Formula & Space group & System & Method & Remark & VBM depth below vacuum [eV] & lab value \\
\hline
GeBi2Te4 & R3m & 2D slab, 2 ML & r²SCAN+rVV10 & doubtful & 4.3 & - \\
CrCl3 & - & 2D slab & RPBE & - & 6.7 & - \\
Na2SeO4 & Fddd & (010)-oriented surface, 7.8 Å thick film & r²SCAN & - & 7.3 & - \\
KSbS2 & C2/c & (001)-oriented surface, 11.9 Å thick film & HSE06@PBE & - & 5.2 & - \\
GeSi2 & Imma & (010) surface, 5.8 Å film, hydrogen-capped & GGA-PBE & - & 4.6 & - \\
alpha-PbO2-type SnO2 & Pbcn & (010)-oriented surface, 11.7 Å thick film & HSE & - & 8.5 & SnO2 (P42/mnm): ionisation energy 7.9 eV (valence band maximum relative to vacuum) \\
Ge5SSe2Te2 & Cm & (010)-oriented surface, 8.0 Å thick film & revTPSS & - & 4.7 & - \\
ZrTiN2Cl2 & P2/m & sheet, 2 layers & HSEsol & - & 7.3 & - \\
BiSb3Se2Te4 & Cm & 2D slab, 3 ML & HSE & doubtful & 4.9 & - \\
cubic GaP & - & (110)-oriented surface, 5.8 Å thick film & GGA-PBEsol & - & 5.4 & ionisation energy 6.01 eV ((110) face) \\
GeSb2SeTe3 & - & sheet & DFT-LDA & doubtful & 4.6 & - \\
SnBiSbTe4 & R3m & 2D slab, 1-layer-thick film & rev-vdW-DF2 & - & 5.2 & - \\
GeCSi6 & Cm & (010)-oriented surface, 3.7 Å thick film & GGA-PBEsol & - & 4.9 & - \\
V4GaS8 & F-43m & (001) surface, 4.8 Å film & r²SCAN & doubtful & 5.4 & - \\
WMoSe4 & Pmmn & 2D slab, 4 ML & DFT-LDA & - & 5.3 & - \\
orthorhombic GeSe & - & 2D slab, 4 ML & rev-vdW-DF2 & - & 4.7 & GeSe (orthorhombic layered, Pnma): ionisation energy 5.48 eV (XPS) \\